First-principles data

delafossite AgAlO2 (R-3m), Rh substituting for Ag, 1 in 7 by GGA-PBEsol → calculated largest gap near EF 0.649 eV, calculated electronic gap between occupied and empty levels 0.000 eV; vs experimental value: undoped AgAlO2 (3-layer polytype, R-3m): band gap 3.2 eV (powder, diffuse reflectance)
Zn2CdTe3 (No. 36) by HSE06 → calculated largest gap near EF 1.980 eV, calculated electronic gap between occupied and empty levels 1.980 eV
AgAuCl4, sheet by HSE06 → calculated largest gap near EF 2.383 eV, calculated electronic gap between occupied and empty levels 2.383 eV
CrN2 (No. 194) by DD-r2SCANH → calculated largest gap near EF 0.854 eV, calculated electronic gap between occupied and empty levels 0.854 eV
K5SrNa2Ag4As4 (No. 1), distant dopant pair by GGA-PBEsol → calculated largest gap near EF 0.855 eV, calculated electronic gap between occupied and empty levels 0.000 eV
chalcopyrite CuAlS2 (I-42d) by r2SCAN-L → calculated largest gap near EF 2.045 eV, calculated electronic gap between occupied and empty levels 2.045 eV; vs experimental value: band gap 3.5 eV (optical absorption and thermoreflectance)
GeS2 (I-42d) by GW (G₀W₀@HSE06) → calculated largest gap near EF 4.359 eV, calculated electronic gap between occupied and empty levels 4.359 eV; vs experimental value: GeS2 (phase not stated): band gap 3.4 eV
Rb2VF4 (I4/mmm), neutral F vacancy (next to 2 V), 28-atom cell by LDA (remark: doubtful: the moment doesn't fit the electron count, so bands are partly filled on this k-mesh) → calculated largest gap near EF 0.691 eV, calculated electronic gap between occupied and empty levels 0.000 eV
B5P2AsSb2 (No. 44), Ge_Sb (site 1 of 2), substituted fraction x = 1/10 by r²SCAN → calculated largest gap near EF 0.493 eV, calculated electronic gap between occupied and empty levels 0.000 eV
Sn2Ge5Se2Te5 (No. 8), I_Se (next to 6 Ge), substituted fraction x = 1/6 by HSE06 → calculated largest gap near EF 0.611 eV, calculated electronic gap between occupied and empty levels 0.000 eV
Sc3In2Al3N8 (R3m) by vdW-DF → calculated largest gap near EF 0.912 eV, calculated electronic gap between occupied and empty levels 0.912 eV
CdSnPAs (No. 1), Se_P, substituted fraction x = 1/10 by HSE06 → calculated largest gap near EF 0.552 eV, calculated electronic gap between occupied and empty levels 0.000 eV
Mg2Mo3O8 (P63mc) by DSH → calculated largest gap near EF 2.277 eV, calculated electronic gap between occupied and empty levels 2.277 eV
ordered Sn0.25Ge0.5Si0.25O2 (No. 65), Sn_Ge (q = 0), 24-atom supercell by HSE06@PBE → calculated largest gap near EF 4.058 eV, calculated electronic gap between occupied and empty levels 4.058 eV
Cd7ZnSe5Te3 (Pm), Cl substituting for Se (site 2 of 5), 1 in 10 by GGA-PBEsol → calculated largest gap near EF 0.339 eV, calculated electronic gap between occupied and empty levels 0.000 eV
MgZn5SSe5 (No. 8) by mTASK → calculated largest gap near EF 3.367 eV, calculated electronic gap between occupied and empty levels 3.367 eV
NaSr2InBr6 (No. 146), v_Br (q = 0) (site 1 of 2), 30-atom supercell by r²SCAN → calculated largest gap near EF 2.255 eV, calculated electronic gap between occupied and empty levels 1.080 eV
ZnBi2MnO6 (No. 146), v_Bi (q = 0) (site 2 of 2), 30-atom supercell by HSE06 → calculated largest gap near EF 0.952 eV, calculated electronic gap between occupied and empty levels 0.952 eV, total spin magnetic moment of the cell 6 μB, largest local magnetic moment (spin contribution) 2.797 μB
Ca2HfO4 (Pbam) by HSE06 → calculated largest gap near EF 5.466 eV, calculated electronic gap between occupied and empty levels 5.466 eV
AuAlS2 (P2/c), neutral Al vacancy, 32-atom cell by r2SCAN+D3(BJ)-ATM (remark: doubtful: the moment doesn't fit the electron count, so bands are partly filled on this k-mesh) → calculated largest gap near EF 1.175 eV, calculated electronic gap between occupied and empty levels 0.000 eV
BaB6 (Pm-3m) by B3LYP → calculated largest gap near EF 0.948 eV, calculated electronic gap between occupied and empty levels 0.948 eV
LaGe2NbO8 (No. 82), v_Ge (q = 0) (site 2 of 2), 60-atom supercell by HSE06 (remark: doubtful) → calculated largest gap near EF 2.231 eV
La2YLuO6 (No. 146), v_O (q = 0) (site 1 of 2), 30-atom supercell by B3PW91 → calculated largest gap near EF 3.203 eV, calculated electronic gap between occupied and empty levels 2.085 eV
ordered In0.5Al0.5P (No. 8) by DSH → calculated largest gap near EF 2.457 eV, calculated electronic gap between occupied and empty levels 2.457 eV; vs experimental value: In0.5Al0.5P (zincblende random alloy, F-43m): smallest direct gap 2.6 eV (film, low-temperature optical absorption)